## K2NiP2 (Cmcm, orthorhombic)
DFT (r2SCAN) results
calculated least direct gap: 0.78 eV

## AuTe2Br (Cmcm, orthorhombic)
hybrid DFT (HSE06) results
calculated least direct gap: 0.98 eV

## Ca2SeI2 (R-3m, rhombohedral)
hybrid DFT (HSE06) results
calculated least direct gap: 4.56 eV

## Li2AlTaO5 (P4/nmm, tetragonal)
hybrid DFT (HSE06) results
calculated least direct gap: 6.49 eV

## LaAgOS (P4/nmm)
r²SCANh results
calculated least direct gap: 2.40 eV
density: 6.50 g/cm³
energy above competing phases: -17 meV/atom
observed: density 6.3 g/cm³ (directly measured, not from X-ray cell, measured density)

## NaMg2PCl2 (P-3m1)
hybrid DFT (HSE06) results
calculated least direct gap: 3.50 eV

## LaCoO3 (P-1, triclinic)
r²SCANh results
calculated least direct gap: 1.94 eV
density: 7.19 g/cm³
observed: LaCoO3 (R-3c): density 7280 kg/m³, or 7.28 g/cm³ (298 K, from lattice constants); LaCoO3 (rhombohedral distorted perovskite, R-3c): band gap 0.6 eV

## TlSrCl3 (Pnma, orthorhombic)
hybrid DFT (HSE06) results
calculated least direct gap: 5.22 eV

## TiPdGe (F-43m, cubic)
hybrid DFT (HSE06) results
calculated least direct gap: 2.01 eV

## AuInTe2 (I-42d, tetragonal)
hybrid DFT (HSE06) results
calculated least direct gap: 0.05 eV

## BaMg2FeH8 (P-3m1, trigonal)
hybrid DFT (HSE06) results
calculated least direct gap: 3.64 eV

## NaCuMnTe2 (P3m1)
hybrid DFT (HSE06) results
calculated least direct gap: 1.99 eV

## SrHgSiSe4 (Ama2, orthorhombic)
hybrid DFT (HSE06) results
calculated least direct gap: 2.49 eV

## Sc2Br3 (C2/m, monoclinic)
r²SCAN+rVV10 results
calculated least direct gap: 0.92 eV

## Ga2HfCl6 (P-31m, trigonal)
hybrid DFT (HSE06) results
calculated least direct gap: 3.82 eV

## Tl2SnBr6 (Fm-3m)
hybrid DFT (HSE06) results
calculated least direct gap: 2.06 eV

## MgSc2S4 (Fd-3m)
hybrid DFT (HSE06) results
calculated least direct gap: 2.63 eV
observed: band gap 3.0 eV (powder, 300 K, optical)

## Rb2YBiS4 (P2/m, monoclinic)
HSE06+D3 results
calculated least direct gap: 3.02 eV
density: 4.65 g/cm³
energy above competing phases: -1 meV/atom

## Cs2InBi (I41cd)
hybrid DFT (HSE06) results
calculated least direct gap: 0.87 eV

## TlAgAsTe2 (P21/c, monoclinic)
hybrid DFT (HSE06) results
calculated least direct gap: 1.32 eV

## HfTaTeI7 (P-1)
hybrid DFT (HSE06) results
calculated least direct gap: 0.98 eV

## PbSc2Se4 (R-3m, rhombohedral)
hybrid DFT (HSE06) results
calculated least direct gap: 2.21 eV

## LuF3 (R-3, rhombohedral)
HSE06+D3 results
calculated least direct gap: 8.72 eV
density: 5.53 g/cm³
energy above competing phases: 217 meV/atom
observed: LuF3 (orthorhombic, Pnma): density 8.3 g/cm³ (298 K)

## Ba2SrBi2 (P-3m1, trigonal)
hybrid DFT (HSE06) results
calculated least direct gap: 0.54 eV